Sc3Ag4LuS8 (#6) | HSE06 | calculated Eg^dir: 2.65 eV | calculated E_gap with SO coupling: 2.47 eV
PdHf10C8S4 (#10) | r²SCAN | volume per atom: 14.3 Å³/atom
SnSb3S3Br5 (#1) | r2SCAN+rVV10 | volume per atom: 28.2 Å³/atom
gallium borate(11-23) slab (#182) | r²SCAN | surface energy: 1.09 J/m2
SrAu2F8 (P4/nnc) | r2SCAN+rVV10 | volume per atom: 14.8 Å³/atom
Y6CsSi8 (#71) | r²SCAN | heat of formation: -0.67 eV atom⁻¹
AlFe3Nb2 (#194) | r²SCAN | density: 7.58 g/cm³ | formation energy ΔEcp relative to the most competing phases: -28 meV per atom | cohesive energy (E_coh): 5.28 eV atom⁻¹ | N(EF): 0.86 per eV per atom
GaNi3Ge2Si3 (#44) | revTPSS | volume per atom: 13.9 Å³/atom
MnSiTe3 (#12) | r²SCAN | density: 5.21 g/cm³ | formation energy ΔEcp relative to the most competing phases: 5 meV per atom | cohesive energy (E_coh): 3.24 eV atom⁻¹ | N(EF): 0.36 per eV per atom
ZnWO4 (P-43m) | HSE06 | heat of formation: -1.88 eV atom⁻¹; vs experiment: ZnWO4 (P2/c): formation enthalpy = -1235 kJ/mol, or -2.134 eV/atom (298 K)
GaNbO4 (P2/c) | HSE06 | volume per atom: 10.6 Å³/atom; vs experiment: GaNbO4 (C2): volume = 12.59 Å³/atom (diffraction)
Y4PoTe5(031) slab (#43) | r2SCAN+rVV10 | surface energy: 0.52 J/m2
scandium fluoride (#62) | r²SCAN | heat of formation: -4.22 eV atom⁻¹; vs experiment: ScF3 (Pm-3m): formation enthalpy = -1629.2 kJ/mol (298 K)
kesterite CuLi2PS4 | r²SCAN | calculated E_gap: 2.39 eV
Na4Ag4GaAl7O16 (P3m1), (01-12) surface | r²SCAN | surface energy: 1.22 J/m2
V3Ti2C4 (#12) | r²SCAN | heat of formation: -0.74 eV atom⁻¹
IrSr2SbO6 (#14) | r²SCAN | heat of formation: -2.06 eV atom⁻¹
Zr7Sc8N6 (#166) | r²SCAN | heat of formation: -1.23 eV atom⁻¹
Bi3LuO6 (#1) | r2SCAN+U | net spin moment: 0.00 μB per atom
TaAu2CuTe4(100) slab (#111) | r2SCAN+rVV10 | surface energy: 0.47 J/m2
KSc3S5 (P21/m) | r2SCAN+rVV10 | density: 2.73 g/cm³ | cohesive energy (E_coh): 5.36 eV atom⁻¹
FeMnH4 (#1) | HSE06 | calculated E_gap: 2.71 eV
Lu2O2Te (Amm2) | r²SCAN | heat of formation: -3.14 eV atom⁻¹
Zn4OTe2S (#82) | HSE06+D3 | heat of formation: -0.78 eV atom⁻¹
barium carbide (#166) | HSE06+D3 | heat of formation: 0.04 eV atom⁻¹; vs experiment: BaC2 (I4/mmm): formation enthalpy = -74.9 kJ/mol, or -0.259 eV/atom (298.15 K)
V2SiC (P63/mmc), (10-10) surface | r²SCAN | work function Φ: 4.10 eV
Pd2NiNb (#139) | r²SCAN | heat of formation: -0.34 eV atom⁻¹
AlLiSi2As4 (#82) | r²SCAN | volume per atom: 21.6 Å³/atom
RaHfS3 (P63/mmc) | r²SCAN | r2SCAN-calculated ε_inf: 7.32
Zr3NaO2N2(0001) slab (#166) | PBEsol | work function Φ: 2.77 eV
anatase (titanium dioxide), (101) slab | the study of adsorption in HSE06 (starting from r2SCAN's structures) | ΔE_ads(H2O) at the HSE06 level: -0.66 eV | ΔE_ads(NH3) at the HSE06 level: -0.87 eV | HSE06 adsorption energy difference (H2O minus NH3): 0.21 eV
dicalcium aluminate(310) slab (#46) | r²SCAN (remark: may be polar) | surface energy: 1.64 J/m2